Computed values

compound & space group & case & lab value & method & remark & result \\
\hline
NiO$_{4}$V & P2/c & same cell size and shape as FeVO$_{4}$ & - & r2SCAN meta-GGA & - & mean density of states in a window of roughly ±0.4 eV centred on E$_{F}$ 0.410 states/eV per atom; spin polarization P close to the Fermi level 60.52 %; maximum atom-resolved spin moment 1.097 Bohr magnetons \\
La$_{4}$Tl$_{3}$ & R$\bar{3}$ & - & - & HISS & - & mean density of states in a window of roughly ±0.4 eV centred on E$_{F}$ 0.805 states/eV per atom \\
ZrNbSn2Te8 & Pm & - & - & r2SCAN+D3(BJ) & doubtful: the average over energy may be far from the value at the Fermi level itself, and can even change the other way & mean density of states in a window of roughly ±0.4 eV centred on E$_{F}$ 0.413 states/eV per atom \\
Au$_{9}$InSn$_{2}$ & P$\bar{6}$m2 & -1.5% (0001) biaxial strain & - & DFT-LDA & - & mean density of states in a window of roughly ±0.4 eV centred on E$_{F}$ 0.330 states/eV per atom \\
Ge$_{6}$NbNi$_{6}$ & P6/mmm & - & - & r2SCAN meta-GGA & - & mean density of states in a window of roughly ±0.4 eV centred on E$_{F}$ 0.607 states/eV per atom; Hill shear modulus 83.12 GPa; VRH-averaged elastic modulus E 215.5 GPa; C11 262.0 GPa; C12 113.7 GPa; C13 116.6 GPa \\
Au$_{4}$BiHf$_{4}$Sb$_{3}$ & Fmm2 & - & - & DFT-LDA & - & mean density of states in a window of roughly ±0.4 eV centred on E$_{F}$ 0.495 states/eV per atom \\
Bi$_{2}$S$_{7}$Sr$_{2}$ & Imma & - & - & DFT (PBEsol) & doubtful & mean density of states in a window of roughly ±0.4 eV centred on E$_{F}$ 0.235 states/eV per atom \\
MnNi$_{2}$PtW$_{2}$ & P4mm & -0.8% (100) biaxial strain & - & SOGGA & - & mean density of states in a window of roughly ±0.4 eV centred on E$_{F}$ 0.907 states/eV per atom; maximum atom-resolved spin moment 2.615 Bohr magnetons \\
fct FePt & - & +1.6% (001) biaxial strain & FePt (P4/mmm): ordered moment = 2.8 μB (for Fe, by neutron diffraction, on a bulk sample) & optB88-vdW & not the ground state & mean density of states in a window of roughly ±0.4 eV centred on E$_{F}$ 1.353 states/eV per atom; maximum atom-resolved spin moment 2.926 Bohr magnetons \\
Ti3W2Rh & P4/mmm & - & - & OFR2 & - & mean density of states in a window of roughly ±0.4 eV centred on E$_{F}$ 0.991 states/eV per atom \\
Al$_{3}$AsP$_{2}$ & C2/m & C2/m atomic arrangement & - & LAK & - & mean density of states in a window of roughly ±0.4 eV centred on E$_{F}$ 0.267 states/eV per atom \\
GePtSr & P2$_{1}$3 & - & - & r2SCAN+rVV10 & - & mean density of states in a window of roughly ±0.4 eV centred on E$_{F}$ 0.244 states/eV per atom \\